Calculated properties

formula, symmetry, system, theory, result, experiment
W2MoReS8, "P-6m2, #187", +1% biaxial strain in the (0001) plane, PBE+D3(BJ), unit-cell edge length a 3.180 Å; unit cell dimension c 23.95 Å; D_calc 7.174 g/cc; ⟨dNN⟩ 2.406 Å; minimum first-shell coordination distance d_min of S 2.390 Å; longest center-to-vertex distance in the S coordination polyhedron 2.414 Å, -
NiPtF6, R-3, -, DFT-LDA, unit-cell edge length a 4.767 Å; unit cell dimension c 13.45 Å; D_calc 6.920 g/cc; ⟨dNN⟩ 1.928 Å; minimum first-shell coordination distance d_min of Ni 1.925 Å; longest center-to-vertex distance in the Ni coordination polyhedron 1.925 Å, "a = 4.93, c = 13.68 Å (diffraction), density = 6.35 g/cm³ (LiSbF6 type, powder)"
Cu2AlSb, "Pmn21, #31", +3% uniaxial strain along [001], DFT (PBE), unit-cell edge length a 4.073 Å; b-axis length 6.436 Å; unit cell dimension c 5.190 Å; D_calc 6.733 g/cc; ⟨dNN⟩ 2.580 Å; minimum first-shell coordination distance d_min of Al 2.524 Å, -
Cs3ZnCl5, I4/mcm, +3% uniaxial strain along [110], DFT (PBEsol), unit-cell edge length a 9.271 Å; unit cell dimension c 14.15 Å; D_calc 3.505 g/cc; ⟨dNN⟩ 2.778 Å; minimum first-shell coordination distance d_min of Zn 2.253 Å; longest center-to-vertex distance in the Zn coordination polyhedron 2.257 Å, "unstrained Cs3ZnCl5 (I4/mcm): a = 9.242, c = 14.493 Å (292 K, diffraction)"
ordered SnS1.5Se0.5, "P3m1, #156", -, rev-vdW-DF2, unit-cell edge length a 3.729 Å; unit cell dimension c 11.91 Å; D_calc 4.777 g/cc; ⟨dNN⟩ 2.624 Å, -
PbPSe3, "P21/c, #14", -, DFT (PBEsol), unit-cell edge length a 6.941 Å; b-axis length 7.609 Å; unit cell dimension c 11.67 Å; D_calc 6.222 g/cc; ⟨dNN⟩ 2.380 Å; β angle of the conventional unit cell 124.6 degrees, "a = 6.91, b = 7.66, c = 11.819 Å (on the paper's own axes), density = 6.13 g/cm³ (monoclinic, X-ray)"
hcp cobalt metal, "P63/mmc, #194", +2.4% biaxial strain in the (0001) plane, DFT (PBEsol), unit-cell edge length a 2.513 Å; unit cell dimension c 3.909 Å; D_calc 9.152 g/cc; ⟨dNN⟩ 2.434 Å; minimum first-shell coordination distance d_min of Co 2.434 Å; longest center-to-vertex distance in the Co coordination polyhedron 2.513 Å, "unstrained Co (hexagonal, P63/mmc): a = 2.507, c = 4.069 Å; unstrained Co (α, hcp, P63/mmc): density = 8.9 g/cm³ (293 K)"
Mn6AlGaC2, "Fm-3m, #225", +0.8% uniaxial strain along [111], DFT (PBE), unit-cell edge length a 7.632 Å; D_calc 6.730 g/cc; ⟨dNN⟩ 2.064 Å; minimum first-shell coordination distance d_min of Al 2.689 Å; longest center-to-vertex distance in the Al coordination polyhedron 2.707 Å; mean ε_trans -0.230 %, -